When KBrF6 (R-3) is measured, the highest zone-centre phonon is 566 cm⁻¹ (powder, Raman spectroscopy at room temperature).
Task: estimate the DFT-PBEsol result for potassium hexafluorobromate (R-3) (remark: without LO-TO splitting).
Answer: highest phonon wavenumber at q = 0 (without LO–TO splitting) 557 1/cm

Q: What does PET-OMat-S (machine-learned potential) give for Pd₂Au₃In₂Ge₃ (P2/m) (remark: without LO-TO splitting)?
A: The highest phonon wavenumber at q = 0 (without LO–TO splitting) is 196 1/cm.

Q: What does DFT (LDA) give for ZnZr₂ (I4/mmm) (at the lattice parameters of AuZr₂) (remark: without LO-TO splitting)?
A: The highest phonon wavenumber at q = 0 (without LO–TO splitting) is 183 1/cm.

Task: estimate the PET-OMat-S (machine-learned potential) result for L12 Pt3In (Pm-3m) (remark: without LO-TO splitting).
Answer: highest phonon wavenumber at q = 0 (without LO–TO splitting) 175 1/cm

When unstrained Te (crystalline tellurium (helical chains), P3121) is measured, the highest zone-centre phonon is 144 cm⁻¹ (Raman spectroscopy).
Task: estimate the PET-OMat-S+D3(BJ) (machine-learned potential) result for trigonal Te (P3121) (-4.5% uniaxial strain along [1-100]) (remark: without LO-TO splitting).
Answer: highest phonon wavenumber at q = 0 (without LO–TO splitting) 136 1/cm

Q: What does optB88-vdW give for PbPtS4 (P-3m1) (on the lattice of SnPtS4) (remark: without LO-TO splitting)?
A: The highest phonon wavenumber at q = 0 (without LO–TO splitting) is 317 1/cm.

Task: estimate the PET-OMat-S+D3(BJ) (machine-learned potential) result for Sc₄InN₅ (C2/m) (remark: without LO-TO splitting).
Answer: highest phonon wavenumber at q = 0 (without LO–TO splitting) 598 1/cm

Q: What does DFT (LDA) give for germanium monosulfide (R3m) (remark: without LO-TO splitting)?
A: The highest phonon wavenumber at q = 0 (without LO–TO splitting) is 187 1/cm.

Task: estimate the DFT-PBE result for CuPt-ordered GaAlAs₂ ([1-100] axis strained by +3%, remaining dimensions unchanged) (remark: without LO-TO splitting).
Answer: highest phonon wavenumber at q = 0 (without LO–TO splitting) 341 1/cm

As measured, unstrained HfS2 (P-3m1) has a highest zone-centre phonon of 338 cm⁻¹ (Raman at room temperature).
Q: What does PBE+D3(BJ) give for 1T-HfS2 (P-3m1) (-1.2% biaxial strain in the (0001) plane) (remark: without LO-TO splitting)?
A: The highest phonon wavenumber at q = 0 (without LO–TO splitting) is 340 1/cm.

Task: estimate the DFT-PBEsol result for RuNiAl2 (P4/mmm) (+1% biaxial strain in the (001) plane) (remark: without LO-TO splitting).
Answer: highest phonon wavenumber at q = 0 (without LO–TO splitting) 393 1/cm

Experimentally, unstrained KNbO3 (R3m) has a highest zone-centre phonon of 600 cm⁻¹ (A1(TO) frequency).
Task: estimate the DFT-PBE result for rhombohedral KNbO3 (R3m) (+1% uniaxial strain along [0001]) (remark: without LO-TO splitting).
Answer: highest phonon wavenumber at q = 0 (without LO–TO splitting) 596 1/cm

Q: What does DFT-PBE give for TaWGe₂ (P4/mmm) (remark: without LO-TO splitting)?
A: The highest phonon wavenumber at q = 0 (without LO–TO splitting) is 257 1/cm.

Task: estimate the PBEsol+D3 result for CdHgSSe (P3m1) (-1.6% uniaxial deformation along [0001]) (remark: without LO-TO splitting).
Answer: highest phonon wavenumber at q = 0 (without LO–TO splitting) 283 1/cm

Q: What does PET-OMAD-S (machine-learned potential) give for PbGa₉ (C2) (remark: without LO-TO splitting)?
A: The highest phonon wavenumber at q = 0 (without LO–TO splitting) is 185 1/cm.

When ZrO2 (monoclinic, P21/c) at ambient pressure is measured, the highest zone-centre phonon is 753 cm⁻¹ (powder, Raman spectroscopy).
Task: estimate the DFT-PBE result for cubic zirconia (at a pressure of 16 GPa) (remark: without LO-TO splitting).
Answer: highest phonon wavenumber at q = 0 (without LO–TO splitting) 597 1/cm

Task: estimate the PET-OMat-S (machine-learned potential) result for nickeline (NiAs) (P63/mmc) (+2% biaxial strain in the (10-10) plane) (remark: without LO-TO splitting).
Answer: highest phonon wavenumber at q = 0 (without LO–TO splitting) 244 1/cm

Task: estimate the MACE-MPA-0 (machine-learned potential) result for NbSi₃C₄ (P3m1) (remark: without LO-TO splitting).
Answer: highest phonon wavenumber at q = 0 (without LO–TO splitting) 785 1/cm

In the lab, AgBr (Fm-3m) shows a highest zone-centre phonon of 79 cm⁻¹ (290 K, far-infrared reflection).
Q: What does PET-MAD-S 1.6+D3(BJ) (machine-learned potential) give for rocksalt silver bromide (Fm-3m) (remark: without LO-TO splitting)?
A: The highest phonon wavenumber at q = 0 (without LO–TO splitting) is 86 1/cm.

Experiment gives Si0.5Ge0.5 (diamond-type random alloy, Fd-3m) a highest zone-centre phonon of 490 cm⁻¹ (film, 300 K, Raman scattering).
Q: What does DFT-r2SCAN give for wurtzite SiGe (remark: without LO-TO splitting)?
A: The highest phonon wavenumber at q = 0 (without LO–TO splitting) is 413 1/cm.

Q: What does DFT-PBE give for Ta₃NbC₄ (Pm-3m) ((001)-plane biaxial strain: +1.6%) (remark: without LO-TO splitting)?
A: The highest phonon wavenumber at q = 0 (without LO–TO splitting) is 625 1/cm.

Q: What does GFN1-xTB (tight binding) give for a 2D form of MoSSe (uniaxially strained by +1.2% along a shortest lattice vector) (remark: without LO-TO splitting)?
A: The highest phonon wavenumber at q = 0 (without LO–TO splitting) is 375 1/cm.

Task: estimate the PBEsol+D3 result for GaBP₂ (R3m) (remark: without LO-TO splitting).
Answer: highest phonon wavenumber at q = 0 (without LO–TO splitting) 729 1/cm

Task: estimate the DFT-PBE result for Cu₂GaAlO₄ (C2/m) (remark: without LO-TO splitting).
Answer: highest phonon wavenumber at q = 0 (without LO–TO splitting) 704 1/cm

Task: estimate the SevenNet-0 (machine-learned potential) result for Bi₂FeAlO₆ (C2/m) (remark: without LO-TO splitting).
Answer: highest phonon wavenumber at q = 0 (without LO–TO splitting) 641 1/cm

Measurements on unstrained K2CaC2O6 (R-3m) find a highest zone-centre phonon of 1401 cm⁻¹ (Raman spectroscopy).
Q: What does DFT-PBE give for K₂CaC₂O₆ (R-3m) ((0001)-plane biaxial strain: -1.5%) (remark: without LO-TO splitting)?
A: The highest phonon wavenumber at q = 0 (without LO–TO splitting) is 1396 1/cm.

Q: What does DFT-PBE give for SnSi₃C₄ (P3m1) ((0001)-plane biaxial strain: +0.75%) (remark: without LO-TO splitting)?
A: The highest phonon wavenumber at q = 0 (without LO–TO splitting) is 870 1/cm.

Task: estimate the MACE-MPA-0 (machine-learned potential) result for CaIrO₂S (P4/mmm) (remark: without LO-TO splitting).
Answer: highest phonon wavenumber at q = 0 (without LO–TO splitting) 717 1/cm

Q: What does PET-OMat-S (machine-learned potential) give for MoNi2 (I4/mmm) (remark: without LO-TO splitting)?
A: The highest phonon wavenumber at q = 0 (without LO–TO splitting) is 244 1/cm.

Q: What does PET-OMat-S (machine-learned potential) give for Pb₂GeSi (C2/m) (remark: without LO-TO splitting)?
A: The highest phonon wavenumber at q = 0 (without LO–TO splitting) is 479 1/cm.

Task: estimate the GFN1-xTB (tight binding) result for InGaAl₂P₄ (P3m1) ((0001)-plane biaxial strain: -1.5%) (remark: without LO-TO splitting).
Answer: highest phonon wavenumber at q = 0 (without LO–TO splitting) 399 1/cm

Q: What does SevenNet-0 (machine-learned potential) give for Mo₄BCP₂ (P-3m1) (remark: without LO-TO splitting)?
A: The highest phonon wavenumber at q = 0 (without LO–TO splitting) is 584 1/cm.